CeNp₅P₆ in C2/m | r²SCAN | E_form: -1.59 eV atom⁻¹
FePt7Cu4 in C2/m | r²SCAN | Fe 3d PDOS at E_F (states/eV/Fe atom): 0.47 | Pt 5d PDOS at E_F (states/eV/Pt atom): 0.57 | Cu 3d PDOS at E_F (states/eV/Cu atom): 0.19
Sc3NiN in Cmcm | r²SCAN | saturation magnetic polarisation J_s: 0.075 T | spin polarisation P(E_F): 31 %
C₁₄H₂₀Cl₄N₂O₄U in P1̄ | r2SCAN+rVV10 | E above hull: 180 meV atom⁻¹ | atomization energy per atom: 4.67 eV atom⁻¹ | mass density: 2.24 g cm⁻³ | heat of formation with spin-orbit effects included: -0.519 eV atom⁻¹
LiCoP₃O₉ in P2₁2₁2₁ | r2SCAN+U | mean Bader charge on lithium atoms: 0.92 e | mean Bader charge on cobalt atoms: 1.52 e | mean Bader charge on phosphorus atoms: 3.88 e | mean Bader charge on oxygen atoms: -1.56 e
TlTe in I4/mcm | r2SCAN+rVV10 | E_form: -0.28 eV atom⁻¹; vs experiment: formation enthalpy = -45 kJ/mol (at 298 K, by electromotive force measurements)
C₁₇H₁₄BrMnN₂O₄S in P1̄ | r2SCAN+rVV10 | NN Mn–Br separation: 2.54 Å
Y2Mg3Ag4 in P-3m1 | r²SCAN | yttrium 4d occupation number per atom: 2.5 | mean energy of the filled yttrium 4d states measured from the Fermi level: -1.81 eV | silver 4d occupation number per atom: 9.8 | mean energy of the filled silver 4d states measured from the Fermi level: -5.16 eV
Tl₃PrY₂Se₆ in C2/m | r2SCAN+rVV10 shifted to the HSE06 gap | refractive index n along [010] at λ = 589 nm: 2.95 | n (E ∥ a, λ = 589 nm): 2.95 | refractive index at 589 nm normal to the ab plane: 3.05
HfRhGe in Pnma | r²SCAN | unscreened free-carrier plasma energy ħω_p: 3.03 eV | minimum unscreened ħω_p over polarizations: 2.66 eV | position of the lowest plasmon resonance: 20.32 eV | solar absorptance of an opaque sample: 49 % | T_lum (film thickness 10 nm): 25 % | hyperbolic bandwidth: 0.00 eV
Sc₂MgZn₁₆ in R3m | r²SCAN | plasma frequency: 4.11 eV | RMS Fermi velocity: 6.40 ×10⁵ m/s | ρ_0λ product: 19.7 ×10⁻¹⁶ Ω m² | lowest free-carrier plasma energy: 4.03 eV | maximum Drude plasma frequency: 4.27 eV | electrical resistivity times electron mean free path (ρ·λ) for transport along the best axis: 19.1 ×10⁻¹⁶ Ω m²
Ca₃Fe₄V₆O₂₄ in P1̄ | r2SCAN+U | highest spin moment in any atom-centred sphere: 3.98 μB
La₂PdAu₃As₄ in P4̄m2 | r²SCAN | average volume per atom: 21.3 Å³/atom
Y₈Ge₃PTe₄ in R3̄m | r2SCAN+rVV10 | 400–700 nm absorption cross section per volume of a sphere in water in the small-particle limit: 13 μm²/μm³ | 700–1350 nm absorption cross section per volume of a sphere in water in the small-particle limit: 4.3 μm²/μm³
BaAuO2 in P63/mmc | r²SCAN | magnitude of m_s(Au) with SOC: 0.26 μB | magnitude of m_s(O) with SOC: 0.30 μB | net μ_spin (SOC): 0.97 μB per formula unit
TiNb₂Al₂ in P4/mbm | r²SCAN | 400–700 nm absorption cross section per volume of a sphere in water in the small-particle limit: 13 μm²/μm³ | 700–1350 nm absorption cross section per volume of a sphere in water in the small-particle limit: 6.3 μm²/μm³
PbLuCuS₃ in Cmcm | r²SCAN | mean Bader charge on lead atoms: 1.17 e | mean Bader charge on lutetium atoms: 1.96 e | mean Bader charge on copper atoms: 0.41 e | mean Bader charge on sulfur atoms: -1.18 e
Ag₂CoV₂S₆ in C2/m | r²SCAN | silver 4d occupation number per atom: 9.8 | normalized first moment of the occupied Ag 4d projected density of states about the VBM: -3.74 eV | cobalt 3d occupation number per atom: 7.6 | normalized first moment of the occupied Co 3d projected density of states about the VBM: -1.85 eV | vanadium 3d occupation number per atom: 3.7 | normalized first moment of the occupied V 3d projected density of states about the VBM: -2.19 eV
Pd8AuAl2 in C2/m | r²SCAN | DOS at the Fermi level: 0.42 per eV per atom
C₁₅H₁₁N₅O in P1̄ | r2SCAN+rVV10 | valence-band separation E_v1 − E_v2: 0.24 eV
CaHg₃ in P6₃/mmc | r²SCAN | DOS at the Fermi level: 0.41 per eV per atom
Sc₃Mn₃Al₇Si₅ in P6₃/mmc | r²SCAN | NN Mn–Si separation: 2.38 Å | NN Mn–Al separation: 2.51 Å | NN Sc–Si separation: 2.68 Å | nearest-neighbour spacing d(Al–Al): 2.75 Å
YPt₄Zn in F4̄3m | r²SCAN | unscreened free-carrier plasma energy ħω_p: 4.30 eV | position of the lowest plasmon resonance: 10.43 eV | solar absorptance of an opaque sample: 40 % | T_lum (film thickness 10 nm): 17 % | average interband ε₂ between 800 and 2500 nm: 39
Rb₃MgCd₂F₉ in P3̄m1 | r²SCAN | valence-band separation E_v1 − E_v2: 0.00 eV